Computed values

- ordered MoSi₀.₅Ge₁.₅ in Pm, +3% biaxial strain in the (001) plane: DFT (PBEsol) mean atomic volume 15.8 Å³ per atom
- willemite-II silicon nitride: DFT (PBEsol) mean atomic volume 9.6 Å³ per atom; vs measured: Si3N4 (P63/m): volume 10.39 Å³/atom (150 K, diffraction)
- copper zinc chloride CuZnCl₄ in P-4m2, -1.5% biaxial strain in the (001) plane: PBE+D3(BJ) mean atomic volume 23.1 Å³ per atom
- ordered CdTe₀.₅Se₀.₅ in P-4m2, -3% biaxial strain in the (001) plane: PW91 mean atomic volume 32.2 Å³ per atom